Calculated properties

CoNi<sub>3</sub>GeSi<sub>3</sub> (Pm, monoclinic) / PW91 / density of states within about 0.2 eV of the Fermi energy 0.275 states/eV per atom
B2 VRu (Pm-3m, cubic) / DFT-PBE / density of states within about 0.2 eV of the Fermi energy 1.635 states/eV per atom / mean Fermi velocity ⟨v<sub>F</sub>⟩ 2.943 10⁵ m/s
indium monosulfide (F-43m, cubic), P = 1.5 GPa / r²SCAN+rVV10 / density of states within about 0.2 eV of the Fermi energy 0.591 states/eV per atom / mean Fermi velocity ⟨v<sub>F</sub>⟩ 4.605 10⁵ m/s
CoNiAl<sub>2</sub> (P2/m, monoclinic) / DFT-PBEsol / density of states within about 0.2 eV of the Fermi energy 0.721 states/eV per atom / mean Fermi velocity ⟨v<sub>F</sub>⟩ 3.354 10⁵ m/s / spin polarization around the Fermi energy -30.95 % / largest local spin magnetic moment μ<sub>spin</sub> 0.583 μB
VTiCN (R3m, rhombohedral), -1.2% strain applied along the [0001] axis / WC / density of states within about 0.2 eV of the Fermi energy 0.432 states/eV per atom / mean Fermi velocity ⟨v<sub>F</sub>⟩ 4.261 10⁵ m/s
fcc metallic lead / r²SCAN+rVV10 / density of states within about 0.2 eV of the Fermi energy 0.477 states/eV per atom / mean Fermi velocity ⟨v<sub>F</sub>⟩ 14.79 10⁵ m/s / direction-averaged ω<sub>p</sub> 9.578 eV / orientation-averaged ρλ product 8.097 10⁻¹⁶ Ω m²; vs observed: plasma energy 7.36 eV (Drude fit by eye to infrared optical constants)
AuB3As3 (Pm), on the lattice of AuB3P3 / SCAN / density of states within about 0.2 eV of the Fermi energy 0.144 states/eV per atom
CuIn2 (Amm2) / DFT-PBEsol / density of states within about 0.2 eV of the Fermi energy 0.384 states/eV per atom